DFT results

Crystal  Symmetry  Case  Theory  Remark  Highest optical phonon frequency at Γ [cm⁻¹]  measured
vacancy-ordered double perovskite cesium hexachloroplatinate  Fm-3m  -  DFT-PBEsol  without LO-TO splitting  333  highest zone-centre phonon 338.9 cm⁻¹ (low-temperature Raman)
Au4In7Sb  R3m  -  SevenNet-0 (machine-learned potential)  without LO-TO splitting  106  -
cubic Ag2O  Pn-3m  +0.8% biaxial strain in the (110) plane  DFT-PBEsol  without LO-TO splitting  569  unstrained Ag2O (Pn-3m): highest zone-centre phonon 540 cm⁻¹ (powder, 300 K, far-infrared absorption)
magnesium beryllium selenide (MgBeSe4)  P21/c  -  PET-OMAD-S (machine-learned potential)  without LO-TO splitting  333  -
Ba2ZrNbO6  P4/mmm  -  SevenNet-l3i5 (machine-learned potential)  without LO-TO splitting  653  -
scandium aluminum nitride (ScAl3N4)  P-43m  constrained to the GaAl3N4 lattice  DFT-PBE  without LO-TO splitting  740  -
B1 lithium fluoride  -  ε_[001] = +1.6%, uniaxial  DFT (LDA)  without LO-TO splitting  364  unstrained LiF (Fm-3m): highest zone-centre phonon 305.2 cm⁻¹
CuO  P42/mmc  -  DFT (LDA)  without LO-TO splitting  563  CuO (monoclinic tenorite, C2/c): highest zone-centre phonon 633.5 cm⁻¹ (powder, in situ Raman)
GaAl2As2Sb  P3m1  -  DFT (LDA)  without LO-TO splitting  370  -
titanium molybdenum nitride (TiMoN2)  P4/mmm  -  DFT (LDA)  without LO-TO splitting  542  -
LiSbTe2  R-3m  -  PET-OMat-S (machine-learned potential)  without LO-TO splitting  212  -
HfSnS2Se2  P3m1  ε_[11-20] = -1.5%, uniaxial  rVV10  without LO-TO splitting  310  -